Computed values

| compound | symmetry | case | method | remark | result | measured |
|---|---|---|---|---|---|---|
| TaNbP2 | P-6m2 | +2.25% biaxial strain in the (0001) plane | PBEsol | - | calculated band-gap energy 0.00 eV | - |
| α-trizinc diphosphide | P4_2/nmc | -2% [110] uniaxial strain | PBE | doubtful: the gap is so narrow that the bands may be inverted | electron effective mass m* 0.15 m₀ | - |
| Cd4Se3Te | Pmm2 | - | r²SCAN | - | elastic Debye temperature θD 176.3 K | - |
| tantalum(V) oxide (Ta2O5) | Cmmm | - | PBE | doubtful: it includes the strain energy of another functional's geometry | formation enthalpy -2.94 eV per atom | Ta2O5 (β, orthorhombic): formation enthalpy -2047.3 kJ/mol |
| B2 MnPd | Pm-3m | - | WC | - | volume 14.4 Å3/atom | volume 15.63 Å³/atom (diffraction) |
| Sr2MnGa3O8 | P21 | - | PBE+U | - | volume 15.0 Å3/atom | - |
| Zn8S7Se | P3m1 | - | RPBE | - | calculated band-gap energy 2.01 eV | - |
| Ho5Cr2B6 | R-3m | - | PBE | - | a 5.430 Å; cell length c 23.20 Å | - |
| germanium(II) selenide (GeSe) | Cmcm | - | LDA (VWN) | - | calculated band-gap energy 0.32 eV | GeSe (Pnma): band gap 1.0 eV (single crystal, optical absorption) |
| Fe2PAsSe6 | Cm | - | rev-vdW-DF2 | - | average nearest-neighbor distance at the 6-coordinate Fe site 2.405 Å | - |
| GaBP2 | R3m | - | PET-OMAD-S (machine-learned potential) | - | volume 15.5 Å3/atom | - |
| SiGe | P-6m2 | -1% uniaxial strain along [11-20] | GFN1-xTB (tight binding) | - | volume 23.1 Å3/atom | - |